HfZrO4 (I-4m2), at 10 GPa
functional: r2SCAN
volume: 13 Å³/atom

palmierite-type Ba$_{3}$Nb$_{2}$O$_{8}$ (R-3m), -1% biaxial strain in the (10-10) plane
functional: HSE06+BSE
binding energy of the lowest direct exciton: 1.218 eV
energy of the lowest bright exciton: 5.133 eV
refractive index at 589 nm with excitons: 1.994

w-boron nitride (P6$_{3}$mc), +0.5% biaxial strain in the (11-20) plane
functional: TASK
calculated smallest direct gap: 9.724 eV
observed: BN (hexagonal layered, P63/mmc): smallest direct gap = 6.36 eV (film, 300 K, photocurrent excitation spectroscopy)

SrLiSb (P-6m2)
functional: RPA@r2SCAN
formation energy: -1.0 eV/atom

BaTiP2O8 (P-3m1)
functional: LDA+U
electron effective mass: 1.17 m_e

Ba$_{2}$Mg$_{3}$Ag (R-3m)
functional: PBEsol
formation energy: -0.1 eV/atom

alpha-calcium difluoride, -2% uniaxial strain along [110]
functional: r2SCAN
lowest optical phonon at the zone centre (negative if imaginary): 252.6 cm⁻¹
mean electronic relative permittivity: 2.197
long-wavelength refractive index (mean over directions): 1.482
observed: unstrained CaF2 (Fm-3m): electronic permittivity = 2.06, refractive index = 1.43 (typical value)

ZrV$_{4}$Hf (F-43m), on the lattice of ZrV4W
functional: HSE06
density of states within about 0.2 eV of the Fermi level: 1.330 states/eV per atom

Sr$_{2}$ThLi$_{2}$S$_{5}$ (C2/m)
functional: HSE06
calculated band gap: 2.5 eV

Mo2Al (P-3m1)
functional: HSE03
density of states within about 0.2 eV of the Fermi level: 0.405 states/eV per atom
mean Fermi velocity: 6.943 10⁵ m/s

K$_{2}$CdSiS$_{4}$ (C2)
functional: SG4
electron effective mass: 0.35 m_e

NaAuF$_{6}$ (R-3)
functional: BEEF-vdW
remark: without LO-TO splitting
highest zone-center phonon: 575 cm-1

LiSr$_{2}$NS (P4/mmm)
functional: r2SCAN
density: 3.651 g/cm³
mean distance to the nearest neighbour: 2.462 Å
lattice constant a: 5.128 Å
lattice constant c: 3.948 Å
mean distance from the Sr site to its 2 nearest neighbours: 2.564 Å

NaLi2N9 (C2/m)
functional: r2SCAN+D3(BJ)
static dielectric constant: 8

W2InGaO8 (Imm2), at 4.5 GPa
functional: MACE-MPA-0 (machine-learned potential)
volume: 12 Å³/atom

10H-carborundum (P3m1), +1% uniaxial strain along [0001]
functional: GFN1-xTB (tight binding)
calculated smallest direct gap: 2.978 eV
observed: unstrained SiC (3C, F-43m): smallest direct gap = 6.0 eV (298 K)